DFT results

TM predicts that B11 AuTi has a volume of 16.6 Å3/atom. Measurements on AuTi (Pm-3m) find a volume of 17.23 Å³/atom (diffraction). vdW-DF-cx gives Sn2LaKO6 (space group P4/mmm, No. 123) (uniaxially strained by +1.2% along [100]) a volume of 13.9 Å3/atom. PET-OMAD-S (machine-learned potential) predicts that Li4B4TeSSe6 (space group P1) has a volume of 17.5 Å3/atom. PBEsol gives Ag6Au (space group R-3m, No. 166) (10 GPa) a volume of 15.7 Å3/atom. LDA gives AlLuZnSe4 (space group I-4, No. 82) (2 GPa) a volume of 21.4 Å3/atom. r²SCAN predicts that ZnHgPbSe3 (space group P3m1, No. 156) has a volume of 30.0 Å3/atom. MS-B86bl gives Ni2PdCoSi4 (space group Pm, No. 6) (biaxially strained by +3% in the (001) plane) a volume of 12.9 Å3/atom. PBEsol predicts that CrSrLi2O4 (space group I-42m, No. 121) has a volume of 11.5 Å3/atom. r²SCAN predicts that Cd4ZnS5 (space group R3m) has a volume of 24.2 Å3/atom. SevenNet-l3i5 (machine-learned potential) predicts that Sn2ZrHfAs2 (space group Pmma, No. 51) has a volume of 21.0 Å3/atom. MS2 predicts that SnCoCu2S4 (space group Fmm2, No. 42) has a volume of 19.3 Å3/atom. In experiments on SnCoCu2S4 (I-42m), the volume is 19.63 Å³/atom (diffraction). r²SCAN predicts that stannite-type SnHgCu2Se4 (biaxially strained by -1.2% in the (001) plane) has a volume of 24.5 Å3/atom. Experiment gives unstrained SnHgCu2Se4 (I-42m) a volume of 24.25 Å³/atom (diffraction). PET-OMat-S (machine-learned potential) predicts that HgAg2SiS2Te2 (space group Aem2, No. 39) has a volume of 28.5 Å3/atom. PBEsol predicts that Sn2PbCdS4 (space group Cmmm) has a volume of 23.0 Å3/atom. r²SCAN gives Al2CuAgS4 (space group I-42m, No. 121) (20 GPa) a volume of 16.6 Å3/atom. r²SCAN predicts that WSr3O6 (space group C2/m, No. 12) (biaxially strained by -1% in the (010) plane) has a volume of 14.8 Å3/atom. r²SCAN gives PbRbAs (space group P6_3mc, No. 186) a volume of 35.6 Å3/atom. HSE06 gives Ga4NiCo2Y (space group R-3m, No. 166) (uniaxially strained by -1.5% along [0001]) a volume of 14.7 Å3/atom. HSE06 predicts that Cu2B2S3Se (space group Pc, No. 7) has a volume of 14.8 Å3/atom. PET-MAD-S 1.6 (machine-learned potential) predicts that In6AgCuNi4 (space group P2/m, No. 10) (uniaxially strained by +1.6% along [100]) has a volume of 18.2 Å3/atom. SevenNet-0 (machine-learned potential) predicts that FeB-type MnB (space group Pnma, No. 62) (biaxially strained by -0.75% in the (010) plane) has a volume of 8.3 Å3/atom. In the lab, unstrained MnB (Pnma) shows a volume of 8.58 Å³/atom (diffraction). vdW-DF2 gives ZnCdPb2Se4 (space group Pmmm, No. 47) a volume of 29.0 Å3/atom. r²SCAN gives Ga2InNSb2 (space group Cm, No. 8) a volume of 23.4 Å3/atom. r²SCAN gives Rb4HfSe4 (space group I-42m) a volume of 49.7 Å3/atom.